Computed values

According to LAK, SrMg$_2$H$_6$ in P4/mmm has a V/N of 12.7 A^3/atom.
At the LDA level, alpha-As$_2$Te$_3$ in C2/m shows a V/N of 27.5 A^3/atom. Experimentally, it has a volume of 28.25 Å³/atom (diffraction).
According to SevenNet-0 (machine-learned potential), CdMg3S3Se in R3m has a V/N of 24.8 A^3/atom.
According to PBEsol, SrCdWMoO$_8$ in I$\bar{4}$ has a V/N of 13.3 A^3/atom.
At the r2SCAN level, LaBiO$_2$S in I4mm shows a V/N of 18.7 A^3/atom.
At the r2SCAN level, V7Cr in I4/mmm (+1.5% biaxial strain in the (001) plane) shows a V/N of 13.2 A^3/atom.
At the rev-vdW-DF2 level, Cu$_2$VTe$_2$S$_2$ in Cmm2 shows a V/N of 24.4 A^3/atom.
According to HISS+SOC, LaPd$_2$As$_2$ in Fmmm has a V/N of 19.2 A^3/atom.